When orthorhombic GaFe5 (space group Cmmm, orthorhombic) is calculated with DFT (LDA), the total magnetic moment per atom is 1.82 μB/atom.
When tetragonal Au2MgCaBa (space group I-4m2, tetragonal) is calculated with DFT (r2SCAN), the volume per atom is 28.1 Å3/atom.
We ran DFT (PBEsol) on tetragonal Sn4PbSeTe4 (space group I4mm, tetragonal) (+2% biaxial strain parallel to (100)) and found that its volume per atom is 31.5 Å3/atom.
We ran HISS on AuIrO2 (space group P63/mmc) (remark: without LO-TO splitting) and found that its highest optical phonon frequency at Γ is 710 cm^-1.
When tetragonal Sr2SH2 (space group I4/mmm, tetragonal) is calculated with DFT (r2SCAN) (remark: without LO-TO splitting), the highest optical phonon frequency at Γ is 983 cm^-1.
When orthorhombic Ag2O3 (silver(III) oxide) (space group Fdd2, orthorhombic) is calculated with DFT (r2SCAN), the volume per atom is 12.5 Å3/atom. In the lab, Ag2O3 (Fdd2) shows a volume of 12.36 Å³/atom (diffraction).
We ran DFT (PBEsol) on tetragonal Li2BrClF8 (space group P-4, tetragonal) and found that its mean electronic dielectric constant ε∞ is 2.232, its orientationally averaged refractive index in the long-wavelength limit is 1.494 and its double refraction (ne − no) is -0.275.
We ran SCAN on cubic Rh3V (space group Pm-3m, cubic) (+2.4% strain along the [001] axis, no transverse cell relaxation) and found that its average DOS within approximately ±0.2 eV of the Fermi level is 0.542 states/eV per atom, its average band velocity magnitude at EF is 5.064 10⁵ m/s, its energy relative to the unstrained structure is 9.595 meV atom⁻¹ and its σ_uniaxial (tensile > 0) is 10.33 GPa.
When monoclinic PtNb2Ta2 (space group Cm, monoclinic) (+3.6% axial strain in the [010] direction) is calculated with DFT (LDA), the volume per atom is 16.8 Å3/atom.
When hexagonal Zn4HfCd (space group P6/mmm, hexagonal) is calculated with DFT (PBEsol), the c33 is 157.0 GPa, the c44 is 20.26 GPa, the polarization-averaged intraband plasma energy is 5.666 eV, the intraband plasma energy for polarisation parallel to the basal plane is 5.305 eV, the Drude plasma frequency for light polarized along c is 6.326 eV and the bulk resistivity × MFP, directional mean is 12.88 10⁻¹⁶ Ω m².
We ran DFT (r2SCAN) on Hf2MoPd (space group Cmmm) and found that its length of lattice vector a is 4.700 Å, its lattice constant b is 4.702 Å, its length of lattice vector c is 6.539 Å, its mass per unit volume is 12.85 g/cm³, its mean nearest-neighbour distance is 2.847 Å and its mean interatomic distance between molybdenum and its 8 nearest neighbouring atoms is 2.832 Å.
When CaVZnF6 (space group P312) is calculated with LDA+U, the largest atomic spin magnetic moment is 2.638 Bohr magnetons.
We ran AM05 on ScHfTi4 (space group P-6) and found that its average DOS within approximately ±0.4 eV of the Fermi level is 1.154 states/eV per atom.
We ran hybrid DFT (HSE06) on orthorhombic PtTa5 (space group Cmmm, orthorhombic) and found that its frequency of the lowest Γ-point optical mode (negative values denote imaginary frequencies) is 81.45 cm^-1.
When rhombohedral Ge3Si (space group R3m, rhombohedral) (-1% biaxial strain parallel to (0001)) is calculated with Tersoff (force field), the energy relative to the unstrained structure is 2.697 meV atom⁻¹ and the direction-averaged in-plane stress σip (positive for tension) is -1.995 GPa.
We ran LAK on Ta3MoN4 (space group P-6m2) and found that its ΔEf is -1.01 eV per atom.
When α-germanium selenide (space group Pnma, orthorhombic) is calculated with hybrid DFT (HSE06), the calculated Eg is 1.41 eV. As measured, GeSe (Pnma) has a band gap of 1.0 eV (single crystal, optical absorption).
When rhombohedral IrNaS2 (space group R3m, rhombohedral) is calculated with DFT (PBEsol), the bulk modulus B is 77 GPa.
We ran PET-MAD-S 1.6 (machine-learned potential) on hexagonal GaRhSc (space group P-6m2, hexagonal) (remark: without LO-TO splitting) and found that its highest optical phonon frequency at Γ is 235 cm^-1.
We ran PBEsol+DMFT on ZrVSe3Te (space group P3m1) and found that its long-time d-shell moment in the paramagnet (maximum over sites) is 1.218 Bohr magnetons, its maximum instantaneous local moment of a d shell is 2.140 Bohr magnetons and its m*/m_band is 2.218.
We ran hybrid DFT (HSE06) on Mg3Cd3Se5Te (space group P3m1) (-0.8% uniaxial strain along [0001]) and found that its length of lattice vector a is 4.350 Å, its length of lattice vector c is 20.93 Å, its mass per unit volume is 4.514 g/cm³, its mean nearest-neighbour distance is 2.619 Å, its min. Se–1NN distance is 2.572 Å and its largest Se–ligand distance in the first coordination shell is 2.660 Å.
When hexagonal zinc telluride (space group P6_3mc, hexagonal) is calculated with optB88-vdW, the calculated Eg is 1.00 eV. Experimentally, ZnTe (P63mc) has a band gap of 2.3 eV (nanostructure, micro-photoluminescence of single nanowires at room temperature).
When C49 titanium disilicide (space group Cmcm, orthorhombic) is calculated with vdW-DF2, the volume per atom is 15.5 Å3/atom. Experiment gives TiSi2 (Fddd) a volume of 14.14 Å³/atom (diffraction).
We ran WC on cubic ZnPdRhAl (space group F-43m, cubic) and found that its ΔEf is -0.76 eV per atom.
When KAlSeS (space group C2) is calculated with DFT (PBEsol), the Hill shear modulus is 5.40 GPa, the Young's modulus (Voigt–Reuss–Hill average) is 14.40 GPa, the highest Γ-point phonon frequency of the simulation cell is 492.5 cm^-1, the Poisson's ratio from the Hill-averaged bulk and shear moduli is 0.333, the longitudinal acoustic velocity (polycrystalline average) is 3.041 km s⁻¹ and the transverse wave speed cT in a polycrystalline solid is 1.522 km s⁻¹.
When L12 Ni3Ti is calculated with DFT (PBEsol), the ΔEf is -0.50 eV per atom. As measured, Ni3Ti (hexagonal, P63/mmc) has a formation enthalpy of -33.5 kcal/mol, or -0.363 eV/atom (298 K).
We ran DFT (r2SCAN) on rhombohedral Lu4Ba3O9 (space group R3, rhombohedral) (-1.2% biaxial strain parallel to (10-10)) (remark: without LO-TO splitting) and found that its highest optical phonon frequency at Γ is 700 cm^-1.
When tetragonal Zn4SSe2Te (space group I-42m, tetragonal) is calculated with AM05+U, the c33 is 85.87 GPa, the c44 is 41.21 GPa, the Poisson's ratio from the Hill-averaged bulk and shear moduli is 0.287, the longitudinal acoustic velocity (polycrystalline average) is 4.322 km s⁻¹, the transverse wave speed cT in a polycrystalline solid is 2.361 km s⁻¹ and the θD from elastic constants is 278.8 K.
We ran hybrid DFT (HSE06) on cubic Zn3HgS4 (space group P-43m, cubic) and found that its calculated Eg is 2.41 eV.
When orthorhombic ZnNiPdCa2 (space group Imm2, orthorhombic) (+3% (001) biaxial strain, out-of-plane dimension fixed) is calculated with DFT (r2SCAN) (remark: without LO-TO splitting), the highest optical phonon frequency at Γ is 191 cm^-1.
When rhombohedral GaIr3YGd (space group R3m, rhombohedral) (8 GPa) is calculated with DFT (PBEsol), the average DOS within approximately ±0.2 eV of the Fermi level is 0.546 states/eV per atom, the DOS spin polarization near EF is 0.40 % and the largest atomic spin magnetic moment is 6.963 Bohr magnetons.
When tetragonal Zr3Se2 (space group I4/mmm, tetragonal) is calculated with DFT (LDA), the average DOS within approximately ±0.2 eV of the Fermi level is 0.494 states/eV per atom.